Simulation summary

r2SCAN predicts that berthierite (FeSb$_{2}$S$_{4}$) has a first moment of the normalized phonon density of states of 176 1/cm, an equivalent Debye temperature for the first phonon frequency moment of 338 K, a width of the widest forbidden frequency range between phonon bands of 0 1/cm, an energy of zero-point lattice vibrations of 32.7 meV atom⁻¹ and a constant-volume specific heat capacity at 298 K of 0.380 J g⁻¹ K⁻¹. Experimentally, it has a Debye temperature of 247 K (orthorhombic berthierite, ceramic, calorimetric, heat capacity below 6 K).

r2SCAN+rVV10 gives BiBr$_{2}$Cl in C2/m a first moment of the normalized phonon density of states of 102 1/cm, an equivalent Debye temperature for the first phonon frequency moment of 196 K, a width of the widest forbidden frequency range between phonon bands of 11 1/cm, an energy of zero-point lattice vibrations of 19.0 meV atom⁻¹ and a constant-volume specific heat capacity at 298 K of 0.240 J g⁻¹ K⁻¹.

r2SCAN predicts that Sc$_{6}$Al$_{2}$N in Fm$\bar{3}$m has a scandium phonon band centre of 193 1/cm, an aluminum phonon band centre of 222 1/cm and a nitrogen phonon band centre of 427 1/cm.

r2SCAN+rVV10 predicts that BiMnIn$_{2}$S$_{6}$ in P2$_{1}$/m has a bismuth phonon band centre of 76 1/cm, a manganese phonon band centre of 194 1/cm, an indium phonon band centre of 116 1/cm and a sulfur phonon band centre of 229 1/cm.